First-principles data

formula & symmetry & case & functional & remark & result & lab value \\
\hline
TiSi & - & film, in (010) orientation,, t ≈ 8 Å, outermost Ti atoms replaced with Ta & r2SCAN+rVV10 & - & density of states within about 0.2 eV of the Fermi energy 0.646 states/eV per atom & - \\
Cm₃CdO₄ & Pm-3m, no. 221 & - & HSE06 & not the ground state & VRH shear modulus G 43.45 GPa; VRH Young's modulus 116.7 GPa; largest local magnetic moment (spin contribution) 6.597 Bohr magnetons; mixing energy relative to CmO and CdO in the Fm-3m structure -14.29 meV/atom; Voigt-Reuss-Hill Poisson ratio ν_VRH 0.343; speed of sound (longitudinal, polycrystalline) 3.844 km s⁻¹ & - \\
CdI₂ & - & Va_Cd× defect in a sheet, 36-atom supercell, I-rich conditions & r2SCAN+rVV10 & - & formation energy E_f 1.25 eV & - \\
CuGa₂Te₄ & P-42m, no. 111 & Ga_Cu× defect, cell size N_atoms = 28 & HISS & - & density of states within about 0.4 eV of the Fermi energy 0.302 states/eV per atom & - \\
ZnIn₂Se₄ & P-42m, no. 111 & - & vdW-DF & - & effective mass of electrons 0.12 mₑ & - \\
Zr₂PtNi₂ (1 0 0) & P4/mbm, no. 127 & 3.4 Å slab & GGA-PBEsol & - & surface energy 2.27 J m-2 & - \\
Ge₅Si₂C & Pm, no. 6 & Sb_Ge defect (site 3 of 5), 1 in every 20 substituted & HSE06 & doubtful: it includes the strain energy of another functional's geometry & ΔE_sub 0.37 eV & - \\
Y6P3TeSe2 & P-1 & Cl substituting for P (site 2 of 2), 1 in 9 & r²SCAN & - & density of states within about 0.4 eV of the Fermi energy 0.342 states/eV per atom & - \\
Pd4AuZn5 & P4/mmm & (110) surface, 4.1 Å film & HSE06 & - & density of states within about 0.2 eV of the Fermi energy 0.315 states/eV per atom & - \\
Ru₂Ni₃Al₂Si₃ & Amm2, no. 38 & - & HSE06 & - & formation energy from the elements -0.69 eV atom⁻¹ & - \\
BaMnAs2O8 & C2/m & neutral O vacancy (site 1 of 3), 36-atom cell & PBEsol+DMFT & not the ground state & maximum PM-phase persistent d-shell moment 3.620 Bohr magnetons; largest instantaneous d-shell magnetic moment 3.753 Bohr magnetons & - \\
Sb2AsTe2 & C2/m & - & r2SCAN+D3(BJ) & - & mean bond length at the Te site for 3-fold coordination 2.992 Å & - \\
PbO & Fm-3m, no. 225 & - & GGA-PBEsol & - & V/N 17.4 Å^3/atom & PbO (P4/nmm): volume 19.63 Å³/atom (78 K, diffraction) \\
USb (1 1 0) & Pm-3m, no. 221 & 15.6 Å slab & r²SCAN & - & density of states within about 0.2 eV of the Fermi energy 0.617 states/eV per atom; electron spin polarization in an energy window around E_F 66.81 %; largest local magnetic moment (spin contribution) 2.878 Bohr magnetons & - \\
VFeCoGa & F-43m, no. 216 & Va_Co× defect, cell size N_atoms = 32 & r²SCAN & doubtful & density of states within about 0.4 eV of the Fermi energy 0.617 states/eV per atom; electron spin polarization in an energy window around E_F 6.83 %; total spin moment m_s of the cell 7.247 Bohr magnetons; largest local magnetic moment (spin contribution) 2.025 Bohr magnetons & - \\
Cs₂NH₅ (0 1 0) & Cm, no. 8 & 10.9 Å slab & LDA & - & calculated E_g 2.44 eV & - \\